Calculated properties

With DFT (PBEsol), we obtain for SrVF6 (#166) (biaxially strained by +1% in the (11-20) plane) a lowest zone-center optical phonon frequency (negative if imaginary) of 12.10 cm^-1. With hybrid DFT (HSE06), we obtain for manganese gallium nitride (#221) a lowest zone-center optical phonon frequency (negative if imaginary) of 138.1 cm^-1. With DFT (PBEsol), we obtain for Ta2Nb5 (#166) a lowest zone-center optical phonon frequency (negative if imaginary) of 89.79 cm^-1. Calculations on Sn2PbSi (#187) with DFT (r2SCAN) yield a lowest zone-center optical phonon frequency (negative if imaginary) of 20.55 cm^-1. With DFT (r2SCAN), we obtain for gamma-tellurium dioxide (ε_[100] = -1.2%, uniaxial) a lowest zone-center optical phonon frequency (negative if imaginary) of 55.92 cm^-1, an orientationally averaged electronic relative permittivity ε_r,∞ of 4.613 and a n_∞ (orientational average) of 2.148. In the lab, unstrained TeO2 (alpha, tetragonal paratellurite, P41212) shows an electronic permittivity of 5.38 (single crystal, along c, 300 K, FT-IR reflectance). In the lab, unstrained TeO2 (paratellurite, P41212) shows a refractive index of 2.41 (single crystal). With DFT (r2SCAN), we obtain for Cs2AcLaS3O (#6) a lowest zone-center optical phonon frequency (negative if imaginary) of 37.32 cm^-1, an orientationally averaged electronic relative permittivity ε_r,∞ of 4.106 and a n_∞ (orientational average) of 2.026. Calculations on Cu2TlAlS4 (#121) with PET-OMAD-S (machine-learned potential) yield a lowest zone-center optical phonon frequency (negative if imaginary) of 62.62 cm^-1, a mean phonon thermal conductivity κ_ph at a temperature of 300 K of 4.918 W/(m·K), a κ_L (⊥ c, 300 K) of 5.489 W/(m·K), a lattice thermal conductivity κ_L along c at room temperature of 3.774 W/(m·K) and an isotropic average of the lattice thermal conductivity tensor at room temperature in the absence of isotopic disorder of 4.940 W/(m·K). With DFT (PBEsol), we obtain for ordered Mg0.5Hg0.5Te (#12) a lowest zone-center optical phonon frequency (negative if imaginary) of -34.33 cm^-1. With MACE-MPA-0 (machine-learned potential), we obtain for MnZnSn2O6 (R3) a lowest zone-center optical phonon frequency (negative if imaginary) of 103.4 cm^-1. With PET-MAD-S 1.6+D3(BJ) (machine-learned potential), we obtain for HfSnS4 (#82) a lowest zone-center optical phonon frequency (negative if imaginary) of 80.01 cm^-1. Calculations on Na2TlPSe4 (I-42m) with hybrid DFT (HSE06) yield a lowest zone-center optical phonon frequency (negative if imaginary) of 25.57 cm^-1. With hybrid DFT (HSE06), we obtain for AuGeTe4 (#12) a lowest zone-center optical phonon frequency (negative if imaginary) of 45.25 cm^-1. Calculations on Hg2Zn3Se4Te (R3m) (at 2 GPa) with DFT (PBEsol) yield a lowest zone-center optical phonon frequency (negative if imaginary) of 15.74 cm^-1. With DFT (PBEsol), we obtain for Pb3CdSnS5 (#160) (+1% [0001] uniaxial strain, lateral dimensions fixed) a lowest zone-center optical phonon frequency (negative if imaginary) of 34.75 cm^-1. With hybrid DFT (HSE06), we obtain for VNi (#11) (+1.6% [010] uniaxial strain, lateral dimensions fixed) a lowest zone-center optical phonon frequency (negative if imaginary) of 114.0 cm^-1. With DFT-LDA, we obtain for ScZrIr2 (#225) a lowest zone-center optical phonon frequency (negative if imaginary) of 95.63 cm^-1. With Tersoff (force field), we obtain for zinc-blende GaAs (F-43m) (+2.4% uniaxial strain along [111]) a lowest zone-center optical phonon frequency (negative if imaginary) of 342.0 cm^-1. With GFN1-xTB (tight binding), we obtain for ordered Si0.5Ge0.5 (#186) (+1% equibiaxial strain in (10-10), other strain components zero) a lowest zone-center optical phonon frequency (negative if imaginary) of 54.31 cm^-1. With DFT (PBEsol), we obtain for ordered MgSn0.5Ge0.5S3 (#146) a lowest zone-center optical phonon frequency (negative if imaginary) of 89.32 cm^-1. With DFT (PBEsol), we obtain for Al6As5Sb (#156) (biaxially strained by -3% in the (0001) plane) a lowest zone-center optical phonon frequency (negative if imaginary) of 36.59 cm^-1, a mean phonon thermal conductivity κ_ph at a temperature of 300 K of 23.82 W/(m·K), a κ_L (⊥ c, 300 K) of 26.89 W/(m·K) and an isotropic average of the lattice thermal conductivity tensor at room temperature in the absence of isotopic disorder of 23.93 W/(m·K). Calculations on RbCa2Cl5 (#71) (strained +2.4% in shear between [010] and [100]) with PET-OMAD-S (machine-learned potential) yield a lowest zone-center optical phonon frequency (negative if imaginary) of 39.74 cm^-1. With hybrid DFT (HSE06), we obtain for ZrAg2 (#139) a lowest zone-center optical phonon frequency (negative if imaginary) of 134.5 cm^-1. With DFT (r2SCAN), we obtain for magnesium orthogermanate (#74) (at 4 gigapascals) a lowest zone-center optical phonon frequency (negative if imaginary) of 162.5 cm^-1, an orientationally averaged electronic relative permittivity ε_r,∞ of 3.148 and a n_∞ (orientational average) of 1.774. In the lab, Mg2GeO4 (Fd-3m) at ambient pressure shows a refractive index of 1.769 (powder, at 589 nm, grain immersion in white light). Calculations on HfCuRhIn (#216) with hybrid DFT (HSE06) yield a lowest zone-center optical phonon frequency (negative if imaginary) of 97.94 cm^-1. With DFT (PBEsol), we obtain for HfRu3B (#221) a lowest zone-center optical phonon frequency (negative if imaginary) of 133.6 cm^-1. Calculations on Mg2CdCuS4 (R3m) with DFT (r2SCAN) yield a lowest zone-center optical phonon frequency (negative if imaginary) of -69.45 cm^-1. Calculations on Sc2Te2Se (#9) (strained +3% in shear between [010] and [001]) with PET-OMat-S (machine-learned potential) yield a lowest zone-center optical phonon frequency (negative if imaginary) of 53.28 cm^-1. Calculations on CsLiSO4 (F-43m) with r²SCAN+D4 yield a lowest zone-center optical phonon frequency (negative if imaginary) of 63.31 cm^-1, an orientationally averaged electronic relative permittivity ε_r,∞ of 2.276, a n_∞ (orientational average) of 1.509 and a birefringence (n_e − n_o) of 0.000. Calculations on AuGeAs2 (#12) (at 5 gigapascals) with PET-OMAD-S (machine-learned potential) yield a lowest zone-center optical phonon frequency (negative if imaginary) of 56.91 cm^-1. With DFT (r2SCAN), we obtain for ordered Zn0.5Hg0.5Te (#156) (biaxially strained by +1.5% in the (11-20) plane) a lowest zone-center optical phonon frequency (negative if imaginary) of 18.33 cm^-1. Calculations on In2S2Te (#160) with rVV10 yield a lowest zone-center optical phonon frequency (negative if imaginary) of -43.83 cm^-1. Calculations on ZrAu2Zn (#123) with MACE-MPA-0 (machine-learned potential) yield a lowest zone-center optical phonon frequency (negative if imaginary) of 64.46 cm^-1.